## ZrGeO4 [P-4m2, no. 115], P = 12 GPa
GW (G₀W₀@PBE) results
calculated smallest direct gap: 2.646 eV

## molybdenum tungsten telluride (Mo3WTe8) [Imm2, no. 44]
r2SCAN+rVV10 results
calculated smallest direct gap: 1.029 eV

## HP3-SiS2
DFT-PBE results
calculated smallest direct gap: 3.147 eV

## gallium aluminum nitride (GaAl3N4) [P-43m, no. 215], -2% (001) biaxial strain
DFT-PBEsol results
calculated smallest direct gap: 3.205 eV
measured: Al0.75Ga0.25N (alloy, wurtzite, P63mc): band gap = 5.25 eV (film, 300 K, deep-UV photoluminescence)

## TiSiN2O [Cm, no. 8]
DFT-HSE06 results
calculated smallest direct gap: 3.390 eV

## WHfTe4, sheet
DFT-HSE06 results
remark: doubtful: the gap is so narrow that the bands may be crossed or inverted
calculated smallest direct gap: 0.391 eV

## Cs2Ge2Cl3Br3 [P-4m2, no. 115], P = 0.5 GPa
DFT-HSE06 results
calculated smallest direct gap: 1.281 eV

## Ca2MgH4Sb2O10 [P-1], on the lattice of Ca2MgH4P2O10
DFT (LDA) results
calculated smallest direct gap: 2.759 eV

## strontium aluminum bismuth oxide (Sr2AlBiO6) [Fm-3m, no. 225], P = 6 GPa
DFT-PBE results
calculated smallest direct gap: 0.668 eV

## cadmium mercury zinc sulfide (CdHgZn2S4) [P3m1, no. 156], -2% (0001) biaxial strain
DFT-HSE06 results
calculated smallest direct gap: 1.630 eV

## rhombohedral Al4C3, under uniaxial strain of +3% in the [0001] direction
GW (G₀W₀@PBE) results
calculated smallest direct gap: 2.784 eV

## indium sulfide (InS) [I4/mcm, no. 140]
DFT-HSE06 results
calculated smallest direct gap: 0.700 eV
measured: InS (Pnnm): smallest direct gap = 2.45 eV (single crystal, 290 K, electroreflectance)